Crystal  Symmetry  System  experiment  Method  Result
ordered In0.5Ga0.5N  P3m1  (0001) plane strained biaxially by -0.75%  In0.5Ga0.5N (alloy, wurtzite, P63mc): band gap = 1.75 eV (film, 295 K, optical absorption)  GW (G₀W₀@PBE)  calculated band gap 1.1 eV
Mn2Co3Pt3  P-4m2  -  -  MACE-MPA-0 (machine-learned potential)  elastic constant C44 122.8 GPa
AgSb2  P21/c  -  -  MACE-MPA-0 (machine-learned potential)  volume 31 Å³ per atom
Cd2TeSe  P-4m2  -4.5% biaxial strain in the (001) plane  -  bond-order (force field)  lowest optical phonon at the zone centre (negative if imaginary) 75.52 cm⁻¹
Sc2YGa3N6  Cm  -  -  MACE-MPA-0 (machine-learned potential)  volume 12 Å³ per atom
tantalum pentoxide  Pmm2  uniaxial [010] strain of +3%  unstrained Ta2O5 (Amm2): band gap = 4.0 eV (powder, diffuse reflectance)  optB88-vdW  calculated smallest direct gap 2.711 eV
double perovskite barium yttrium tantalate  Fm-3m  uniaxial [110] strain of -1%  unstrained Ba2YTaO6 (Fm-3m): static permittivity = 37.3 (ceramic, microwave frequency)  DFT-PBE  static permittivity 60
InSc2AlO6  R3  -  -  DFT (LDA)  mean electron mass 0.47 electron masses
CdZn11  Pmm2  -0.5% biaxial strain in the (100) plane  -  DFT-PBE  longest distance from Cd to its first shell of neighbours 2.971 Å
Sr2ZrTiO6  Amm2  -  -  WC  mean electron mass 0.57 electron masses
In4Ga3BN8  Pm  -  -  DFT (LDA)  hole mass (harmonic mean over directions) 0.159 m_e
ilmenite cadmium metastannate  R-3  uniaxial [0001] strain of +0.8%  -  DFT (LDA)  mean electron mass 0.16 electron masses
ScVCl6  P-31m  -  -  vdW-DF-cx  volume 25 Å³ per atom
hafnium oxide  Pca21  -  HfO2 (PbCl2 type, Pnma): bulk modulus = 340 GPa  DFT-PBEsol  bulk modulus 222 GPa
D019 V3Sn  -  2 GPa  V3Sn (P63/mmc) at ambient pressure: volume = 15.99 Å³/atom (diffraction)  DFT (r2SCAN)  volume 15 Å³ per atom
GaAl2PAs2  Cm  (001) plane strained biaxially by -0.75%  -  GFN1-xTB (tight binding)  volume 22 Å³ per atom